| compound | symmetry | case | theory | remark | theoretical smallest direct gap [eV] | measured |
|---|---|---|---|---|---|---|
| O3 Sn1 Zn1 | R32 | - | HSE06@PBE | - | 3.066 | O3 Sn1 Zn1 (R-3): optical gap 3.7 eV (at an unstated temperature, by optical absorption) |
| TiSi2O6 | C2 | on the lattice of SnSi2O6 | revPBE | - | 4.318 | - |
| As3 Bi3 Ga5 In1 | P3m1 | - | r2SCANh | - | 0.303 | - |
| Al2 O3 | R3m | -0.75% biaxial strain in the (0001) plane | PBEsol | - | 4.212 | unstrained Al2 O3 (hR10, R-3c): band gap 8.7 eV (ceramic, >99% purity) |
| Al1 As2 Ga3 P1 Sb1 | Pm | -1.5% biaxial strain in the (001) plane | PBE0@PBE | - | 1.846 | - |
| ZrSiO4 | Cmmm | - | PW91 | - | 1.406 | - |
| Hf1 S4 Se2 Sn2 | - | two-dimensional crystal, +2.4% biaxial strain in its plane | HSE06@PBE | - | 1.877 | - |
| Cd3 Te4 Zn1 | Cm | +1.5% biaxial strain in the (001) plane | PW91 | - | 0.607 | - |
| rock-salt BaSe | Fm-3m | at 0.5 GPa | GW (G0W0@LDA) | - | 3.253 | BaSe (NaCl structure, Fm-3m) at ambient pressure: smallest direct gap 3.66 eV (2 K, at X) |
| paraelectric LiNbO3 | R-3c | -1.5% biaxial strain in the (0001) plane | mBJ | - | 3.623 | unstrained LiNbO3 (R3c): smallest direct gap 4.0 eV (single crystal, 298 K, direct transition) |
| O6 Sn1 Sr2 Ti1 | P4/mmm | - | PBE0 | - | 4.535 | - |
| HgAs2O6 | P-31m | +2.25% biaxial strain in the (0001) plane | PBE | - | 0.765 | - |
| F1 H2 La1 | P6/mmm | +2% uniaxial strain along [11-20], other dimensions held | PBE | - | 2.255 | - |
| Hg1 S1 Se1 Zn1 | R3m | -3.6% uniaxial strain along [0001] | HSE06 | - | 0.959 | - |
| Ba2 Hf1 O12 Sc4 Zr1 | Pm | - | PBEsol | - | 3.586 | - |
| Ag1 F2 H1 | R-3m | at 8 GPa | GW (G0W0@PBE) | - | 3.815 | - |
| Al1 Ga1 O3 | Cm | - | RPBE | - | 3.463 | Al1 Ga1 O3 (alloy, R-3c): band gap 6.45 eV (film, XPS energy-loss onset) |
| Mo3 Se2 Te6 W1 | Imm2 | +1.5% shear strain between [001] and [100] | PBE0 | doubtful: the k-points may have missed a band edge, or a crossing of bands | 1.699 | - |
| In2 Mg2 O5 | P63/mmc | - | PBE0@PBE | - | 3.872 | - |
| Al1 Ga5 N6 | Cm | +1.6% biaxial strain in the (001) plane, other dimensions held | PBEsol | - | 1.990 | - |
| Cd1 Mg1 O4 Zn2 | Amm2 | +1.5% uniaxial strain along [010] | HSE06@PBE | - | 2.216 | - |
| Bi1 Li1 O3 | R-3c | - | PW91 | - | 0.494 | Bi1 Li1 O3 (Pccn): optical gap 1.8 eV (diffuse reflectance) |
| Ti3Pt2NiGe3 | I-4m2 | - | GW (G0W0@PBEsol) | - | 0.996 | - |
| O2 Zr1 | P42/nmc | - | WC | - | 4.101 | O2 Zr1 (tetragonal, P42/nmc): smallest direct gap 5.87 eV (film, nanostructure, 5 nm layers in Al2O3 nanolaminate, Al2O3 absorption subtracted, optical transmission and reflection) |
| Al2 As2 Ga1 Sb1 | Cm | - | GW (G0W0@PBE) | - | 1.456 | - |
| RbLaHf2O6 | P4/mmm | - | PBE0 | - | 5.856 | - |
| NaBaZrBiO6 | P4/nmm | -1.5% uniaxial strain along [110] | GLLB-SC | - | 3.571 | - |
| 8H-ZnS | P63mc | - | HSE06@PBE | - | 3.343 | band gap 3.83 eV (8H) |
| cubic GaAs | - | -3% uniaxial strain along [111] | HSE06@PBE | - | 0.659 | unstrained GaAs (F-43m): band gap 1.42 eV (300 K, bulk) |
| S1 Se2 Te1 Zn4 | Pm | +0.75% biaxial strain in the (010) plane | HSE06@PBE | - | 1.606 | - |
| SrCaTiSnO6 | I-4 | - | revTPSS | - | 3.041 | - |
| S5 Se3 Sn4 | R3m | +1.6% biaxial strain in the (0001) plane, other dimensions held | HSE06@PBE | - | 1.387 | unstrained SnS1.25Se0.75 (alloy, P-3m1): optical gap 1.71 eV (300 K, piezoreflectance) |